RbLiFe2O4 (space group P21/c, no. 14) by r2SCAN+U => volume per atom 15.6 A^3/atom
α-B (space group R-3m) by r²SCAN => volume per atom 7.2 A^3/atom; vs observed: volume = 7.32 Å³/atom (diffraction)
Nb3Pd4C3 (space group P4/nmm) by r²SCAN => volume per atom 13.0 A^3/atom
GeTeSe (space group P-1, no. 2) by r2SCAN+rVV10 => volume per atom 31.5 A^3/atom
MgRu (space group P4/mmm, no. 123), nonmagnetic calculation by r²SCAN => volume per atom 15.2 A^3/atom
Zn9Be2Mn2As2Te10 (space group P3m1, no. 156) by r2SCAN+rVV10 => volume per atom 25.6 A^3/atom
ZnPtS2 (space group P-4m2, no. 115) by r2SCAN+rVV10 => volume per atom 18.9 A^3/atom
In2SnO2 (space group Cmcm, no. 63) by r2SCAN+rVV10 => volume per atom 18.7 A^3/atom